Experimentally, AgCNS (C2/c) has a band gap of 3.4 eV (powder, nanostructure, diffuse reflectance).
Task: estimate the DD-r2SCANH result for AgCNS [Cm, monoclinic].
Answer: calculated band gap 4.70 eV

Measurements on Ba2IrO4 (I4/mmm) find a band gap of 0.11 eV (film, 295 K, optical absorption edge).
Task: estimate the WC result for Ba2IrO4 [I4/mmm].
Answer: calculated band gap 0.00 eV

Q: What does HSE03+SOC give for Sc2RuNi [Fm-3m, cubic]?
A: The calculated band gap is 0.00 eV.

When Sb2S3 (Pnma) is measured, the band gap is 1.62 eV.
Task: estimate the r2SCAN0 result for antimony(III) sulfide (Sb2S3) [Fdd2, orthorhombic].
Answer: calculated band gap 3.04 eV